DFT results

Q: What does GGA-PBE give for NiAs-type CuSn (+1.5% uniaxial strain along [0001])?
A: The mean transverse strain ε_trans is -0.333 %.

Task: estimate the revPBE result for wurtzite GaAs (space group P63mc) (-2.25% uniaxial strain along [11-20], other dimensions held).
Answer: strain energy Es 4.354 meV atom⁻¹ and uniaxial stress (+ tensile, − compressive) -2.571 GPa

Q: What does DFT-LDA give for V3NbO8 (space group Cmmm)?
A: The calculated electronic band gap is 0.00 eV.

Q: What does DFT-LDA give for Ga2FeMoGe2 (space group P-4m2)?
A: The volume is 15.2 Å3/atom.

In the lab, Tl (Im-3m) shows a volume of 29.25 Å³/atom (diffraction).
Task: estimate the GGA-PBEsol result for Tl (space group Im-3m).
Answer: volume 28.6 Å3/atom

Task: estimate the GGA-PBEsol result for AgLaOTe (space group P3m1).
Answer: calculated density 6.459 g cm⁻³, avg. NN distance rNN 2.426 Å, unit-cell parameter a 4.222 Å, lattice constant c 6.501 Å and average La-site bond length (3 nearest neighbors) 2.439 Å

Q: What does rSCAN give for cubic PbCsBr3?
A: The effective mass of electrons is 0.24 m0.

Task: estimate the r²SCAN result for cubic SnMg2.
Answer: lowest ω_opt(Γ) (< 0 if imaginary) 194.5 cm^-1

Task: estimate the PBE+D3(BJ) result for ReMoP2Cl2 (space group P-6m2) (at 4 GPa).
Answer: (V − V0)/V0 -5.175 %

Q: What does GGA-PBEsol give for AlIn2Sc3N6 (space group P3m1) (+1.5% biaxial strain in the (0001) plane)?
A: The volume is 11.4 Å3/atom.

Task: estimate the r²SCAN result for SnZr2CGe2 (space group I-4m2) (-1.5% biaxial strain in the (001) plane).
Answer: volume 23.5 Å3/atom

Q: What does r²SCAN give for ordered Ge0.5Si2.5N4 (space group Pm) (-3.6% biaxial strain in the (100) plane)?
A: The εs is 8.0.

Task: estimate the GGA-PBE result for Co20W3B6 (space group Fm-3m).
Answer: volume 9.9 Å3/atom

Task: estimate the DFT-LDA result for Ca2SrF6 (space group I4/mmm).
Answer: stiffness matrix element C33 178.0 GPa, stiffness matrix element C44 39.43 GPa, isotropic Poisson ratio (VRH) 0.305, longitudinal acoustic velocity (polycrystalline average) 6.445 km s⁻¹, transverse sound velocity vt of the polycrystalline aggregate 3.411 km s⁻¹ and Debye temperature derived from elastic moduli 478.1 K

Q: What does PET-OMat-S (machine-learned potential) give for Al2CH2 (space group I-4m2)?
A: The heat of formation is 0.12 eV per atom.

Q: What does PBEsol0 give for In2AlN3 (space group I-4m2)?
A: The calculated minimum vertical band gap is 2.050 eV.

Q: What does CHGNet 0.3.0 (machine-learned potential) give for ordered Hf0.25Ti0.75O2 (space group Pmm2) (remark: doubtful: it relaxed to a cell whose proportions differ from the given one's by over 8%)?
A: The volume is 14.0 Å3/atom.

When GeS2 (phase not stated) is measured, the formation enthalpy is -125.4 kJ/mol (298 K).
Q: What does r2SCAN+D3(BJ) give for GeS2 (space group Pa-3) (remark: doubtful: it includes the strain energy of another functional's geometry)?
A: The heat of formation is -0.04 eV per atom.

Task: estimate the GGA-PBE result for TaNb3C4 (space group Cmmm).
Answer: heat of formation -0.63 eV per atom

Q: What does r²SCAN give for ordered Sc0.6Al0.4N (space group C2/m)?
A: The unit-cell parameter a is 10.19 Å, the b-axis lattice constant is 3.080 Å, the lattice constant c is 7.528 Å, the calculated density is 4.190 g cm⁻³, the avg. NN distance rNN is 2.098 Å and the β (conventional cell) is 119.7 deg.

Q: What does GGA-PBE give for fluorite-type Ga2Pt (space group Fm-3m)?
A: The density of states within about 0.2 eV of the Fermi energy is 0.427 states/eV per atom, the Fermi velocity averaged over the Fermi surface is 9.727 10⁵ m/s, the polycrystalline shear modulus in the Voigt-Reuss-Hill approximation is 19.82 GPa, the Hill Young's modulus EH is 56.09 GPa, the stiffness matrix element C11 is 130.6 GPa and the stiffness matrix element C12 is 99.74 GPa.

Task: estimate the GGA-PBEsol result for Ga4AlAs5 (space group I-4) (-0.8% biaxial strain in the (001) plane).
Answer: effective mass of electrons 0.05 m0

Task: estimate the GGA-PBE result for Cu2MgO4 (space group R3m).
Answer: calculated density 4.853 g cm⁻³, avg. NN distance rNN 1.952 Å, unit-cell parameter a 5.957 Å, lattice constant c 14.39 Å and shortest Cu nearest-neighbor distance 1.887 Å

Task: estimate the GGA-PBE result for ordered W0.5Mo0.5N (space group Imm2) (+1.2% biaxial strain in the (001) plane).
Answer: density of states within about 0.2 eV of the Fermi energy 0.548 states/eV per atom, Fermi velocity averaged over the Fermi surface 5.641 10⁵ m/s, strain energy Es 6.467 meV atom⁻¹ and mean biaxial stress (tension positive) 8.848 GPa

Q: What does HSE06@PBE give for CdZnS2 (space group P-4m2) (-3% uniaxial strain along [100])?
A: The calculated electronic band gap is 2.25 eV.

Q: What does GGA-PBE give for monoclinic NaOH (space group P21/m)?
A: The calculated electronic band gap is 2.85 eV.

Task: estimate the r²SCAN result for a sheet of W2Mo2Se3STe4 (+0.5% biaxial strain in its plane) (remark: doubtful).
Answer: E_vac − E_VBM 5.70 eV

Task: estimate the GGA-PBEsol result for Nb5MoN6 (space group P-6m2) (+1.6% biaxial strain in the (0001) plane).
Answer: perpendicular strain ε⊥ along the (0001) normal -0.601 %

Task: estimate the GGA-PBE result for BiSbTe3 (space group Cc) (at 0.5 GPa).
Answer: maximum distance from Bi to its first-shell neighbors 3.681 Å and (V − V0)/V0 -2.946 %

Task: estimate the PET-MAD-S 1.6 (machine-learned potential) result for Li4SrCTe (space group R3m) (remark: without LO-TO splitting).
Answer: highest-frequency Γ mode without LO–TO splitting 513 cm^-1

Q: What does GGA-PBEsol give for Ga2MnSiO6 (space group P-6m2) (on the lattice of MnGa2GeO6)?
A: The calculated electronic band gap is 0.00 eV.

Measurements on unstrained AlP (zincblende, F-43m) find a zone-centre TO phonon of 54.5 meV.
Q: What does PBE+D3(BJ) give for zincblende AlP (-0.8% biaxial strain in the (001) plane) (remark: without LO-TO splitting)?
A: The highest-frequency Γ mode without LO–TO splitting is 453 cm^-1.